Computed values

- cubic intermetallic Zr$_3$Sc (space group No. 221), in the CeZr$_3$ lattice: r2SCAN (remark: doubtful) density of states at the Fermi level 1.672 states/eV per atom
- cubic ordered AcZn$_{0.5}$Hg$_{0.5}$ (space group No. 225): r2SCAN (remark: doubtful) mean Fermi velocity 3.937 10⁵ m/s
- orthorhombic hafnium niobium tungsten nitride (Hf$_3$Nb$_2$WN$_6$) (space group No. 65), P = 10 GPa: PBE density of states within about 0.4 eV of the Fermi level 0.412 states/eV per atom
- orthorhombic scandium indium aluminum nitride (Sc$_3$InAlN$_5$) (space group No. 44): PBE (remark: doubtful) electron effective mass 0.41 m_e
- monoclinic lanthanum aluminum lutetium oxide (La$_2$AlLuO$_6$) (space group No. 6), (001) in-plane biaxial strain of +1.6%, no out-of-plane cell relaxation: PBE (remark: doubtful) hole mass (harmonic mean over directions) 3.073 m_e, energy relative to the unstrained cell 6.309 meV/atom
- CrGeTe$_3$ (chromium germanium tritelluride), two-dimensional (2D) nanosheet, in the CrSiTe$_3$ lattice: PBEsol largest spin moment on one atom 2.981 μB
- orthorhombic ordered CdS$_{0.5}$Se$_{0.5}$ (space group No. 26): Stillinger-Weber (force field) volume 26.2 Å³/atom
- orthorhombic intermetallic MgPd$_3$ (space group No. 65), -3.6% [001] uniaxial strain: LAK (remark: doubtful: the average over energy may be far from the value at the Fermi level itself, and can even change the other way) density of states within about 0.2 eV of the Fermi level 0.638 states/eV per atom, mean Fermi velocity 4.345 10⁵ m/s
- monoclinic W$_3$NbS$_2$Se$_6$ (space group No. 8), biaxially strained by +1.6% in the (001) plane: GFN1-xTB (tight binding) volume 18.4 Å³/atom
- tetragonal lithium neodymium silver phosphide (LiNd$_2$AgP$_4$) (space group No. 115): PBE largest spin moment on one atom 2.851 μB
- trigonal niobium ruthenium nitride (Nb$_3$RuN$_4$) (space group No. 156): revPBE density of states within about 0.2 eV of the Fermi level 0.428 states/eV per atom
- monoclinic intermetallic Ti$_2$NiAl$_5$ (space group No. 3), P = 8 GPa: EAM (force field) volume 15.1 Å³/atom
- tetragonal intermetallic Mn$_3$Co$_3$Sn$_2$ (space group No. 115): WC density of states within about 0.2 eV of the Fermi level 1.132 states/eV per atom, spin polarisation near the Fermi level -51.10 %, largest spin moment on one atom 2.928 μB
- simple cubic elemental antimony, P = 1 GPa: PBE lattice constant a 3.084 Å, density 6.890 g/cm³, mean distance to the nearest neighbour 3.084 Å, shortest distance from Sb to its first shell of neighbours 3.084 Å, longest distance from Sb to its first shell of neighbours 3.084 Å, change in volume -1.772 % [experimental value: Sb (Pm-3m) at ambient pressure: a = 3.16 Å (diffraction); Sb (α, R-3m) at ambient pressure: density = 6.68 g/cm³]
- alpha-molybdenum diboride (space group No. 191): WC density of states within about 0.2 eV of the Fermi level 0.497 states/eV per atom, mean Fermi velocity 6.393 10⁵ m/s
- tetragonal Ba$_2$CaWO$_6$ (barium calcium tungsten oxide) (space group No. 87), (110) in-plane biaxial strain of -4.5%, no out-of-plane cell relaxation: LDA electron effective mass 0.74 m_e